Task: estimate the rSCAN result for h-boron nitride (-2% strain applied along the [11-20] axis).
Answer: calculated energy gap 4.12 eV
Measurements on unstrained BN (h-BN, P63/mmc) find a band gap of 5.97 eV (approximate).

Q: What does HSE03 give for ZrHf$_3$O$_8$ (zirconium hafnium oxide) (No. 65) (at the lattice parameters of ZrTi$_3$O$_8$)?
A: The calculated energy gap is 5.67 eV.

Task: estimate the PBE+D3(BJ) result for Li5Cl4Br (I4/mmm).
Answer: calculated energy gap 5.88 eV

Task: estimate the HSE06@PBE result for CaGaAlTe$_4$ (calcium gallium aluminum telluride) (No. 23) (remark: doubtful).
Answer: calculated energy gap 1.13 eV

Task: estimate the GGA-PBEsol result for MgTi4O8 (R-3m) (-0.8% biaxial strain in the (0001) plane).
Answer: calculated energy gap 0.00 eV

Q: What does HSE06@PBE give for MgSnO$_2$ (magnesium tin oxide) (No. 99) (pressure: 2 GPa)?
A: The calculated energy gap is 1.99 eV.

Task: estimate the GGA-PBE result for Sc$_2$BiAlO$_6$ (scandium bismuth aluminum oxide) (No. 146).
Answer: calculated energy gap 2.59 eV

Q: What does GW (G₀W₀@PBEsol) give for HfSnN$_2$F$_2$ (No. 115)?
A: The calculated energy gap is 2.72 eV.

Task: estimate the AM05 result for In$_2$Al$_4$NP$_5$ (No. 8) (+1.5% strain along the [100] axis, no transverse cell relaxation).
Answer: calculated energy gap 0.00 eV

Task: estimate the HSE06@PBE result for K2S (Pnma).
Answer: calculated energy gap 3.42 eV

Task: estimate the B3LYP result for SnO$_2$ (stannic oxide) (No. 122).
Answer: calculated energy gap 4.14 eV
Experimentally, SnO2 (P42/mnm) has a band gap of 3.5 eV (approximate).

Q: What does GGA-PBE give for a sheet of SnPtS4?
A: The calculated energy gap is 1.25 eV.

Task: estimate the LDA result for C11b FeAl$_2$.
Answer: calculated energy gap 0.00 eV

Task: estimate the LDA result for ZrTiVN$_3$ (zirconium titanium vanadium nitride) (No. 156) (+1.6% strain applied along the [1-100] axis).
Answer: calculated energy gap 0.00 eV

Q: What does SCAN give for TiWGe (titanium tungsten germanide) (No. 189) (pressure: 6 GPa)?
A: The calculated energy gap is 0.00 eV.

Task: estimate the GGA-PBE result for GeSiO$_4$ (No. 216) (remark: doubtful).
Answer: calculated energy gap 4.06 eV

Q: What does GGA-PBEsol give for CsKHCl (P4mm) (-1.2% uniaxial strain along [001])?
A: The calculated energy gap is 2.86 eV.

Task: estimate the GGA-PBE result for Nb$_2$Co$_3$Ag intermetallic (No. 166) (-1% strain applied along the [1-100] axis).
Answer: calculated energy gap 0.00 eV

Q: What does HSE06@PBE give for KMgSb (potassium magnesium antimonide) (No. 129)?
A: The calculated energy gap is 1.86 eV.

Q: What does vdW-DF-C09 give for FeCoPtNi intermetallic (No. 47)?
A: The calculated energy gap is 0.00 eV.

Task: estimate the LDA result for Mo$_2$S$_3$Se (No. 8).
Answer: calculated energy gap 0.66 eV
In the lab, Mo2S3Se (alloy, P63/mmc) shows an optical gap of 1.79 eV (1 layer, photoluminescence).

Task: estimate the PBE+D3(BJ) result for InGaCdO4 (R3m) (+2.25% shear strain between [1-100] and [11-20]).
Answer: calculated energy gap 0.58 eV

Q: What does RPBE+D3 give for Ga$_8$SeS$_7$ (No. 156) (pressure: 0.5 GPa)?
A: The calculated energy gap is 1.49 eV.

Task: estimate the HSE06@PBE result for Sr$_3$HfSn$_2$O$_9$ (strontium hafnium tin oxide) (No. 123).
Answer: calculated energy gap 3.65 eV

Task: estimate the HSE06@PBE result for Nb$_2$O$_5$ (niobium(V) oxide) (No. 25) (+3% (001) biaxial strain).
Answer: calculated energy gap 3.09 eV
Experimentally, unstrained Nb2O5 (phase not stated) has a band gap of 3.4 eV (approximate).

Q: What does GW (G₀W₀@PBE) give for WZ aluminum arsenide?
A: The calculated energy gap is 2.39 eV.
Experiment gives AlAs (F-43m) a band gap of 2.16 eV.

Q: What does GGA-PBE give for AlWCo$_6$ intermetallic (No. 123)?
A: The calculated energy gap is 0.00 eV.

Task: estimate the LDA result for RbF (F-43m).
Answer: calculated energy gap 4.77 eV
In the lab, RbF (phase not stated) shows a band gap of 10.3 eV (single crystal, direct).

Task: estimate the PBE0@PBE result for NaNbSe$_2$ (sodium niobium selenide) (No. 194) (-1.2% (0001) biaxial strain).
Answer: calculated energy gap 1.53 eV

Q: What does HSE give for Ca$_3$ZnS$_4$ (calcium zinc sulfide) (No. 221)?
A: The calculated energy gap is 0.33 eV.

Task: estimate the HSE06@PBE result for Al$_2$BN$_3$ (No. 186).
Answer: calculated energy gap 5.63 eV

Task: estimate the GGA-PBE result for wurtzite-derived zinc silicon nitride (+1.5% strain along the [100] axis, no transverse cell relaxation).
Answer: calculated energy gap 3.10 eV